Computed values

When calcium hydrosulfide [Pnnm, No. 58] is calculated with DFT (r2SCAN), the G is 10 GPa and the Young's modulus is 27 GPa. We ran DFT (r2SCAN) on Ca2RuO4 [P21/c] and found that its theoretical density is 4.63 g cm⁻³, its energy relative to competing phases is 24 meV per atom, its cohesive energy is 5.50 eV atom⁻¹ and its DOS at the Fermi level is 0.26 per eV per atom. We ran PBEsol+DMFT at 600 K on Sr2NdMn2O7 [I4/mmm, No. 139] (double counting: following, bands: pbesol, kelvin: 600) (remark: 4f levels left out) and found that its percentage of magnetic-ion-derived states at the poorer edge of the DMFT gap E_g, reported as 0 if E_g is zero or set by a wide band is 0.00 %. When Cu2MnSn [Fm-3m, No. 225] is calculated with DFT (PBEsol), the volume is 14.3 Å³ per atom. In experiments on it, the volume is 14.72 Å³/atom (diffraction). We ran DFT (r2SCAN) on ZrAl3-type MnPd3 and found that its net magnetization is 0.00 μB per atom. When ordered MgTe0.8S0.2 [Immm, No. 71] is calculated with DFT (r2SCAN), the ΔE_f is -1.08 eV atom⁻¹. We ran DD-r²SCANH with spin-orbit coupling on CsGe3As3 [Pnma] and found that its bandgap difference (lowest direct − fundamental, DD-r2SCANH) is 0.04 eV. When SmCoAsO [P4/nmm, No. 129] is calculated with DFT (r2SCAN) (remark: 4f moments left out; the magnetic order is undecided), the largest atomic magnetic moment is 0.62 μB, the μ_0M is 0.10 T, the magnitude of the spin polarization at the Fermi level is 35 % and the energetic preference for ferromagnetism over the lowest-lying alternative ordering is 0.0 meV per magnetic atom. When SrBr2·H2O [Pnma, No. 62] is calculated with r²SCAN+rVV10, the theoretical density is 3.97 g cm⁻³, the energy relative to competing phases is -15 meV per atom and the cohesive energy is 3.86 eV atom⁻¹. When KNa(OH)2 [I4/mcm, No. 140] is calculated with DFT (r2SCAN), the ΔE_f is -1.43 eV atom⁻¹. When Ca5Y3Mn3Ti5O24 [P1] is calculated with DFT (r2SCAN), the ΔE_f is -3.27 eV atom⁻¹. When Mg3Te2Se [Cc, No. 9] is calculated with DFT (r2SCAN), the ΔE_f is -1.19 eV atom⁻¹.